Crystal  Space group  Case  lab value  Method  Remark  Result
CdHg3Te4  I-42m  -  -  PET-OMat-S (machine-learned potential)  -  volume 37 Å³/atom
zinc-blende BeSe  F-43m  -  BeSe (F-43m): highest zone-centre phonon 501 cm⁻¹ (film, Raman scattering)  SOGGA11  without LO-TO splitting  highest phonon wavenumber at q = 0 (without LO–TO splitting) 512 cm-1
Ti3HfCN3  P4/mmm  -  -  GFN1-xTB (tight binding)  -  Voigt–Reuss–Hill shear modulus 116.6 GPa; aggregate Young's modulus Y (VRH) 297.8 GPa; elastic stiffness coefficient c11 426.5 GPa; elastic stiffness coefficient c12 142.9 GPa; elastic stiffness coefficient c13 120.1 GPa; elastic stiffness coefficient c33 388.0 GPa
BaAgPSe3  P2_1/m  -  -  DFT-PBEsol  -  density of states within about 0.4 eV of the Fermi energy 0.098 states/eV per atom
CdCoS2  P-4m2  -  -  rVV10  not the ground state  elastic stiffness coefficient c44 7.32 GPa; largest single-site spin moment (m_max) 2.383 μB; ν (Hill average) 0.359
W2RhCo  I4/mmm  -  -  DFT-PBEsol  without LO-TO splitting  highest phonon wavenumber at q = 0 (without LO–TO splitting) 257 cm-1
W2IrCo  P4/mmm  with the lattice vectors of W2IrRh  -  DFT-PBEsol  -  in-plane ρλ product 7.664 10⁻¹⁶ Ω m²; ρλ product along [001] 13.09 10⁻¹⁶ Ω m²
PbSnSSe  R3m  at 1 GPa  -  DFT-HSE06  doubtful: the cell may not be fully relaxed  computed min. direct gap 0.177 eV
MgMnPt2  Pmmm  +0.75% [110] uniaxial strain  -  OFR2  -  density of states within about 0.4 eV of the Fermi energy 0.332 states/eV per atom; largest single-site spin moment (m_max) 3.973 μB
Cs3RbNa2Sb2  P3m1  -  -  DFT-r2SCAN  -  mass density 3.574 g/cm^3; average distance from each atom to its closest neighbor 3.616 angstrom; a-axis lattice constant 5.782 angstrom; mean bond length between the Sb site and its 3 nearest neighbours 3.338 angstrom
TiGe3C4  R3m  -  -  AM05  -  harmonic average of the effective mass of holes over crystal directions 0.528 m_e
As4Se4IBr3  Cm  -  -  MACE-MPA-0+D3(BJ) (machine-learned potential)  -  Voigt–Reuss–Hill shear modulus 10.13 GPa; aggregate Young's modulus Y (VRH) 26.55 GPa; maximum zone-centre vibrational frequency of the computational cell 249.5 cm-1; alloy formation enthalpy from the P21/m parent compounds AsSeBr and AsSeI 0.781 meV per atom; ν (Hill average) 0.311
Ba2MgRh  R3m  -  -  DFT-HSE06  -  density of states within about 0.2 eV of the Fermi energy 0.759 states/eV per atom; mean Fermi speed 3.945 10⁵ m/s
BeCd3TeS3  R3m  with the lattice vectors of BeHg3TeS3  -  DFT-HSE06  -  computed bandgap 2.0 eV
spinel magnesium gallate  Fd-3m  -  -  DFT-r2SCAN  -  maximum zone-centre vibrational frequency of the computational cell 703.1 cm-1
In6AlAs7  I-4m2  -  -  DFT-PBEsol  without LO-TO splitting  highest phonon wavenumber at q = 0 (without LO–TO splitting) 336 cm-1
Cd2Mg2S3Se  R3m  -  -  PET-OMat-S+D3(BJ) (machine-learned potential)  -  bulk modulus 56 GPa
YGaSe3  R3m  -  -  r2SCAN+D3(BJ)  -  volume 26 Å³/atom
Ti3Cu2Zn  P4/mmm  -  -  DFT-PBEsol  -  density of states within about 0.2 eV of the Fermi energy 1.000 states/eV per atom; spin polarization near the Fermi level -6.95 %; Voigt–Reuss–Hill shear modulus 40.85 GPa; aggregate Young's modulus Y (VRH) 111.5 GPa; elastic stiffness coefficient c11 157.4 GPa; elastic stiffness coefficient c12 122.9 GPa
SnNiSb  F-43m  -  -  RPA@r2SCAN  -  E_form -0.1 eV per atom
CdInPSe  R3m  uniaxial strain ∥ [0001]: -4.5%, transverse dimensions constant  -  DFT-HSE06  -  computed min. direct gap 1.358 eV
zinc-blende cadmium selenide  F-43m  -1% [110] uniaxial strain  -  MACE-MPA-0+D3(BJ) (machine-learned potential)  -  energy relative to the unstrained structure 0.287 meV per atom; uniaxial stress σ (positive in tension) -0.318 GPa
BaSrMgTeO6  Cm  -  -  DFT-r2SCAN  doubtful  electron effective mass 0.38 m_e
KCdSbBr5Cl  P1  -  -  DFT-r2SCAN  -  maximum zone-centre vibrational frequency of the computational cell 206.7 cm-1; alloy formation enthalpy from the P312 parent compounds KCdSbCl6 and KCdSbBr6 -0.101 meV per atom
ZrIr2Co  C2/m  -  -  PBEsol+DMFT  -  highest long-lived on-site d-electron moment in the paramagnetic (PM) phase 0.365 μB; largest instantaneous d-shell magnetic moment 1.503 μB; quasi-particle mass in units of the bare band mass 1.329
Mg2HgZn3O6  P3m1  -  -  HSEsol  -  electron effective mass 0.34 m_e
Sr2Y  R-3m  -  -  DFT-r2SCAN  doubtful  intraband plasma frequency ωp (E ∥ ab) 2.222 eV
AgNCO  Cmcm  -  -  HSE06+D3(BJ)  -  volume 15 Å³/atom
Cu3Sn  P6_3/mmc  ε_biax = -1% in the (0001) plane  -  DFT-PBEsol  doubtful  density of states within about 0.2 eV of the Fermi energy 0.290 states/eV per atom; energy relative to the unstrained structure 1.790 meV per atom
La5TiIn2N2  I4/mmm  -  -  WC  -  volume 24 Å³/atom
GaAl2P3  P3m1  ε_biax = -1.2% in the (0001) plane  -  DD-RSH-CAM  -  computed min. direct gap 3.286 eV
CrMn2Ni  Fm-3m  -  -  MEAM (force field)  -  bulk modulus 160 GPa